First-principles data

When monoclinic C14H4S12 (P2_1) (-1.6% uniaxial deformation along [100]) is calculated with GW (G0W0 from r2SCAN), the calculated E_g (direct) is 2.971 eV.

When ilmenite cadmium metatitanate is calculated with sX-LDA, the calculated E_g (direct) is 4.742 eV. Experiment gives CdTiO3 (R-3) a band gap of 4.03 eV (film, 174.85 nm, UV-Vis transmission).

We ran HSE12 on HfO2 (P42/nmc) (+1.6% uniaxial strain along [110], other dimensions held) and found that its calculated E_g (direct) is 6.832 eV. Measurements on unstrained HfO2 (phase not stated) find a smallest direct gap of 5.9 eV.

When monoclinic C4H7BrINS2 (Cc) (under 3 GPa pressure) is calculated with HSE06+D3(BJ), the calculated E_g (direct) is 3.439 eV.

We ran LDA on trigonal SnHf4S3Se7 (P3m1) (+1.6% strain along [1-100], no Poisson relaxation) and found that its calculated E_g (direct) is 1.011 eV.

We ran SCAN0 on rhombohedral Cd3Zn2S3Te2 (R3m) and found that its calculated E_g (direct) is 1.538 eV.

When triclinic C12H14N4O6Hg (P-1) is calculated with DD-r2SCANH, the calculated E_g (direct) is 5.564 eV.

We ran B1WC on rhombohedral NbBiBa2O6 (R3) and found that its calculated E_g (direct) is 4.016 eV. Measurements on NbBiBa2O6 (double perovskite, R-3) find a smallest direct gap of 3.24 eV (film, UV-vis transmission and reflection).